Calculated properties

At the PET-OMAD-S (machine-learned potential) level, Nb4SeS3 (space group P-6m2) shows a cell volume per atom of 15.7 Å³/atom.

According to DFT (LDA), Ag2RhO2F (space group P-3m1) (remark: doubtful: it includes the strain energy of another functional's geometry) has a formation energy from the elements of -0.76 eV/atom.

According to DFT-PBEsol, SrCu<sub>2</sub>Si (space group #194) has a lowest optical phonon frequency at Γ (imaginary shown as negative) of 52.12 1/cm, a phonon-limited basal-plane resistivity at 300 K of 11.37 micro-ohm cm, a ρ<sub>c</sub> (phonon-limited, 300 K) of 34.22 micro-ohm cm, an electron-phonon interaction constant lambda of 0.328 and an electron mean free path λ (300 K) of 10.62 nm.

According to EAM (force field), TiAg (space group #51) (remark: without LO-TO splitting) has a highest optical phonon frequency at Γ of 244 1/cm.

At the GFN1-xTB (tight binding) level, Ag<sub>7</sub>Sn (space group #225) (+1.5% biaxial strain in the (111) plane) shows a cell volume per atom of 18.5 Å³/atom.

According to PBEsol+D3(BJ), Ag<sub>3</sub>C<sub>3</sub>N<sub>3</sub>Te<sub>2</sub>S (space group #8) (remark: doubtful: it includes the strain energy of another functional's geometry) has a formation energy from the elements of 0.53 eV/atom.

According to GW (G0W0 from r²SCAN), Ga<sub>2</sub>TeSe (space group #187) (-2.4% uniaxial strain along [11-20]) has a calculated band gap of 1.57 eV. As measured, GaTe0.5Se0.5 (alloy, monoclinic, C2/m) has a band gap of 1.8 eV (nanostructure, photoluminescence).

At the PET-MAD-S 1.6 (machine-learned potential) level, In<sub>3</sub>AlP<sub>2</sub>As<sub>2</sub> (space group #160) shows an average lattice thermal conductivity at 300 K of 21.40 W/mK, a basal-plane (⊥ c) lattice thermal conductivity at T = 300 K of 25.07 W/mK, a c-axis lattice thermal conductivity at 300 K of 14.06 W/mK and an average κ<sub>L</sub> at 300 K (isotopically pure) of 21.44 W/mK.

At the DFT-r2SCAN level, Ruddlesden–Popper Sr3Ti2O7 (space group I4/mmm) (-1.6% biaxial strain in the (001) plane) shows a cell parameter a of 3.840 Å, a cell length c of 20.57 Å, a calculated density of 5.154 g/cm³, a nearest-neighbor distance averaged over all atoms of 2.099 Å, a shortest Ti–X distance (X in the first shell) of 1.920 Å and a maximum first-shell bond length around titanium of 2.003 Å. As measured, unstrained Sr3Ti2O7 (I4/mmm) has a = 3.903 Å.

At the DFT-HSE06 level, ilmenite NiTiO3 (space group R-3) (+1.5% uniaxial strain along [1-100]) (remark: not the ground state) shows a net magnetization of 0.40 μB/atom. In the lab, unstrained NiTiO3 (R-3) shows a saturation moment per atom of 0.446 μB (in a saturating field, 1.5 K, pulsed-field magnetisation).

According to DFT (LDA), Cs<sub>2</sub>PbCl<sub>2</sub>At<sub>2</sub> (space group #139) (-1% uniaxial strain along [110]) has a ΔE vs. the undeformed cell of 0.342 meV/atom and a stress along the uniaxial loading direction (positive for tension) of -0.267 GPa.

At the DFT-PBEsol level, In<sub>2</sub>Al<sub>2</sub>As<sub>3</sub>Sb (space group #160) (+2% uniaxial strain along [1-100]) shows a cell volume per atom of 27.1 Å³/atom.

At the DFT-r2SCAN level, Ta<sub>2</sub>Nb<sub>2</sub>CN<sub>3</sub> (space group #38) shows a cell volume per atom of 11.0 Å³/atom.

According to DFT-HSE06, BaLaZn<sub>2</sub>In<sub>2</sub> (space group #164) has a density of states N(E) averaged over approximately E<sub>F</sub> ± 0.4 eV of 0.359 states/eV per atom, a G<sub>VRH</sub> of 27.55 GPa, an isotropic Young's modulus in the Voigt–Reuss–Hill (VRH) scheme of 67.25 GPa, a highest phonon frequency at q = 0 for the cell used in the calculation of 161.7 1/cm, a Poisson's ratio (Hill) of 0.221 and a longitudinal acoustic velocity (polycrystalline average) of 3.555 km/s.

According to PET-OMAD-S+D3(BJ) (machine-learned potential), MgZn<sub>5</sub>Te<sub>6</sub> (space group #25) has a formation energy from the elements of -0.38 eV/atom.

According to SevenNet-0 (machine-learned potential), TiWCN (space group #38) has a lowest optical phonon frequency at Γ (imaginary shown as negative) of 88.04 1/cm.

At the PET-OMAD-S (machine-learned potential) level, YScPd2Ga2 (space group P-3m1) shows a lowest optical phonon frequency at Γ (imaginary shown as negative) of 75.65 1/cm.

According to DFT-PBEsol, Mn<sub>3</sub>W<sub>3</sub>Si<sub>2</sub> (space group #155) has a formation energy from the elements of -0.22 eV/atom.

At the DFT-PBEsol level, MoRuNi<sub>2</sub> (space group #119) shows a θ<sub>D</sub> from the mean sound velocity of 470.4 K.

According to DFT-PBEsol, Sc<sub>2</sub>CuAgSn<sub>2</sub>S<sub>6</sub> (space group #8) has a harmonic mean of the directional hole effective masses of 0.537 m_e, a G<sub>VRH</sub> of 21.80 GPa, an isotropic Young's modulus in the Voigt–Reuss–Hill (VRH) scheme of 55.83 GPa, a highest phonon frequency at q = 0 for the cell used in the calculation of 360.4 1/cm, a Poisson's ratio (Hill) of 0.280 and a longitudinal acoustic velocity (polycrystalline average) of 3.904 km/s.

At the rev-vdW-DF2 level, HfTi<sub>2</sub>Ru<sub>3</sub>Al<sub>6</sub> (space group #44) shows a calculated band gap of 0.30 eV.

At the DFT-HSE06 level, BaB<sub>2</sub>ZrS<sub>3</sub>O<sub>3</sub> (space group #1) (remark: without LO-TO splitting) shows a highest optical phonon frequency at Γ of 1261 1/cm.

According to DFT-PBEsol, BaSrAg<sub>2</sub>Zn<sub>2</sub> (space group #164) has a formation energy from the elements of -0.23 eV/atom.

According to MACE-MPA-0 (machine-learned potential), Hf2TiRuN4 (space group P2/m) has a bulk modulus B of 193 GPa.

According to DFT-HSE06, chalcopyrite ZnSnSb<sub>2</sub> (+3.6% biaxial strain in the (001) plane, other dimensions held) has a ΔE vs. the undeformed cell of 26.03 meV/atom and an average in-plane normal stress (+ tensile, − compressive) of 3.160 GPa.

According to TM, NiAuIn (space group #216) has a cell volume per atom of 17.8 Å³/atom.

According to DFT-PBEsol, BaSrTe2 (space group P4/mmm) (at 3 GPa) (remark: without LO-TO splitting) has a highest optical phonon frequency at Γ of 139 1/cm.

According to DFT-HSE06, LiAlC (space group F-43m) has a calculated band gap of 1.56 eV.

According to DFT-PBEsol, InGa<sub>4</sub>Al<sub>2</sub>As<sub>7</sub> (space group #160) has a G<sub>VRH</sub> of 38.76 GPa, an isotropic Young's modulus in the Voigt–Reuss–Hill (VRH) scheme of 97.57 GPa, an elastic stiffness coefficient c<sub>11</sub> of 125.3 GPa, an elastic stiffness coefficient c<sub>12</sub> of 40.90 GPa and an elastic stiffness coefficient c<sub>13</sub> of 34.30 GPa.

At the TPSS level, Al3P2Sb (space group P3m1) (-0.8% uniaxial strain along [11-20]) shows a calculated minimum vertical band gap of 0.895 eV.

At the RS-DDH level, AgAu<sub>2</sub>TeSe<sub>3</sub>I (space group #8) (+1.5% uniaxial strain along [001]) shows a calculated minimum vertical band gap of 1.467 eV.

At the DFT-r2SCAN level, Cs3At2IBr3Cl3 (space group Cm) (on the lattice of Fr3At2IBr3Cl3) (remark: without LO-TO splitting) shows a highest optical phonon frequency at Γ of 233 1/cm.